Task: estimate the GGA-PBEsol result for ordered Ga0.25Al0.75N in C2/m (-2% equibiaxial strain in (001)).
Answer: volume 9.8 Å³/atom

Task: estimate the MACE-MPA-0 (machine-learned potential) result for CuMg2O3 in Immm.
Answer: volume 9.6 Å³/atom

Task: estimate the GGA-PBE result for Nb2WMo in Pmm2.
Answer: volume 16.9 Å³/atom

Task: estimate the LDA result for GaSbO4 in P3121.
Answer: volume 14.0 Å³/atom

Q: What does rev-vdW-DF2 give for N2NiPb2 in I4/mmm?
A: The volume is 17.4 Å³/atom.

Q: What does GGA-PBEsol give for Mo2N5Zr3 in R-3m (-0.5% equibiaxial strain in (0001))?
A: The volume is 10.9 Å³/atom.

Task: estimate the MACE-MPA-0+D3(BJ) (machine-learned potential) result for AlGaNP in P3m1 (-3% [11-20] uniaxial strain).
Answer: volume 15.1 Å³/atom

Task: estimate the GGA-PBEsol result for FeO2Se2Ta in Cmmm (remark: not the ground state).
Answer: volume 15.7 Å³/atom

Q: What does SevenNet-0 (machine-learned potential) give for KLaTi2O6 in I-42m?
A: The volume is 12.2 Å³/atom.

Q: What does EAM (force field) give for B20 AlPt (under 9 GPa)?
A: The volume is 14.5 Å³/atom.

Task: estimate the GGA-PBE result for Ge3N8SiZn4 in P1.
Answer: volume 12.0 Å³/atom

Q: What does GGA-PBEsol give for AlGaNSb in Pmm2?
A: The volume is 18.4 Å³/atom.

Q: What does GGA-PBEsol give for Mo3N4Ta3 in P4mm?
A: The volume is 11.4 Å³/atom.

Task: estimate the SevenNet-0 (machine-learned potential) result for Ga6N5P in Cm.
Answer: volume 13.2 Å³/atom

Task: estimate the GFN1-xTB (tight binding) result for ordered In0.5Ga0.5N in Pmn2_1.
Answer: volume 14.9 Å³/atom

Q: What does PET-OMAD-S (machine-learned potential) give for ordered PbSe0.5Te0.5 in P4/mmm (-0.75% [110] uniaxial strain)?
A: The volume is 30.9 Å³/atom.

Q: What does PW91 give for Fe2Mo2NbSc in Imm2 (+1% [010] uniaxial strain)?
A: The volume is 15.5 Å³/atom.

Q: What does SevenNet-0 (machine-learned potential) give for ordered Sn0.5Si0.5O2 in P2_1?
A: The volume is 18.3 Å³/atom.

Task: estimate the SevenNet-0 (machine-learned potential) result for NiPbPd in P4/nmm.
Answer: volume 17.6 Å³/atom

Q: What does PBE+D3(BJ) give for Tl3Ga3Se5Te in Cm?
A: The volume is 28.4 Å³/atom.

Task: estimate the PET-OMat-S (machine-learned potential) result for Ga3P2As in Cm (Cm order).
Answer: volume 21.8 Å³/atom

Q: What does PET-OMat-S (machine-learned potential) give for Nb4V2C3N3 in P3m1 (+1% biaxial strain in the (11-20) plane)?
A: The volume is 10.6 Å³/atom.

Task: estimate the GGA-PBEsol result for Sn5Ge in F222 (-1% biaxial strain in the (001) plane).
Answer: volume 25.1 Å³/atom

When Cl6Cs2NaY (Fm-3m) at ambient pressure is measured, the volume is 30.97 Å³/atom (diffraction).
Q: What does r²SCAN give for Cl6Cs2NaY in P4/mmm (under 8 GPa)?
A: The volume is 25.3 Å³/atom.